{"compound": "InMo4V2O17", "space_group": "P-3m1", "method": "PBE+U", "largest spin moment on one atom [μB]": 0.740}
{"compound": "murashkoite (FeP)", "system": "ε_biax = +3% in the (010) plane, all other strains zero", "method": "vdW-DF-C09", "largest spin moment on one atom [μB]": 0.662, "measured": "unstrained FeP (Pnma): ordered moment 0.4 μB (for Fe, roughly, by neutron diffraction)"}
{"compound": "SrRu2Mn2O9", "space_group": "Cmcm", "method": "DFT (r2SCAN)", "largest spin moment on one atom [μB]": 4.060}
{"compound": "Al4Cr2O9", "space_group": "Pbam", "method": "DFT (r2SCAN)", "largest spin moment on one atom [μB]": 2.970}
{"compound": "SnCrCuS4", "space_group": "Imma", "system": "+3% [100]/[001] shear strain", "method": "PBEsol+U", "largest spin moment on one atom [μB]": 3.124}
{"compound": "VWO4", "space_group": "Cmmm", "system": "antiferromagnetic order between adjacent (110) planes", "method": "hybrid DFT (HSE06)", "largest spin moment on one atom [μB]": 1.492}
{"compound": "PrLaCl6", "space_group": "P-6", "system": "(0001) in-plane biaxial strain of +2.4%", "method": "hybrid DFT (HSE06)", "largest spin moment on one atom [μB]": 1.905}
{"compound": "orthorhombic PVO4", "space_group": "Cmcm", "method": "HSEsol", "remark": "not the ground state", "largest spin moment on one atom [μB]": 1.535, "measured": "ordered moment 0.8 μB (for V, 2 K, neutron powder diffraction)"}
{"compound": "AlGd3Ge", "space_group": "Pm-3m", "method": "DFT (PBE)", "largest spin moment on one atom [μB]": 6.817}
{"compound": "VLi5P2O9", "space_group": "I4/mcm", "system": "(100) in-plane biaxial strain of +1%", "method": "PBE+U", "largest spin moment on one atom [μB]": 1.888}
{"compound": "FeBi2AlO6", "space_group": "R3", "method": "DFT (PBE)", "largest spin moment on one atom [μB]": 4.149}
{"compound": "Nb2Zn2Ni2O9", "space_group": "P-3c1", "method": "DFT (r2SCAN)", "largest spin moment on one atom [μB]": 1.670}
{"compound": "NiCoCu2O4", "space_group": "C2/c", "method": "PBE+U", "largest spin moment on one atom [μB]": 2.610}
{"compound": "MnLiO2", "space_group": "P-1", "method": "DFT (PBEsol)", "largest spin moment on one atom [μB]": 3.423, "measured": "MnLiO2 (Pmmn): ordered moment 3.69 μB (for Mn, at 11 K, by neutron diffraction, on a powder)"}
{"compound": "SnEuO2S", "space_group": "P4/mmm", "method": "DFT (PBEsol)", "largest spin moment on one atom [μB]": 6.547}
{"compound": "Mn4Se3Te", "space_group": "Pmm2", "system": "-2.4% [100] uniaxial strain", "method": "DFT (PBE)", "largest spin moment on one atom [μB]": 3.914, "energy relative to the unstrained cell [meV/atom]": 2.948, "uniaxial stress, positive in tension [GPa]": -1.807}